Computed values

PET-OMat-S+D3(BJ) (machine-learned potential) run on VAsO₅ (P4/nmm) finished: average volume per atom = 12.8 Å3/atom; vs experimental value: VAsO5 (P21/c): volume = 11.92 Å³/atom (298 K, diffraction)
r2SCAN+D3(BJ) run on TaPtS3Se (P3m1) finished: average DOS within approximately ±0.2 eV of the Fermi level = 0.672 states/eV per atom
GGA-PBEsol run on InAl₃PAs₃ (Pmm2) (remark: doubtful) finished: mean clamped-ion dielectric constant = 10.14, mean long-wavelength refractive index = 3.184
MACE-MPA-0 (machine-learned potential) run on ordered Ta₀.₅Nb₁.₅Ru (Amm2) finished: Voigt–Reuss–Hill shear modulus = 61.93 GPa, Young's modulus (Voigt–Reuss–Hill average) = 171.1 GPa, Γ-point frequency of the computational cell's topmost phonon branch = 242.6 cm-1, energy of mixing ΔE_mix (reference states: Ta₂Ru and Nb₂Ru, both in space group I4/mmm) = -6.089 meV per atom, VRH Poisson's ratio = 0.381, vL (polycrystal) = 5.409 km/s
HSE run on Ca₃Zn₂Ga (P4/mmm), -1% (100) biaxial strain finished: calculated bandgap energy = 0.00 eV
HISS run on MgRh2NiC (P4/mmm), -1.6% biaxial strain in the (110) plane finished: average DOS within approximately ±0.2 eV of the Fermi level = 0.073 states/eV per atom, strain energy per atom = 7.957 meV per atom, mean biaxial stress (tension positive) = -6.769 GPa
PET-OMAD-S (machine-learned potential) run on Y₂AgSn (Fm-3m) finished: average volume per atom = 24.2 Å3/atom
HLE16 run on SrTaNO₂ (P4mm) finished: mean clamped-ion dielectric constant = 5.199, mean long-wavelength refractive index = 2.280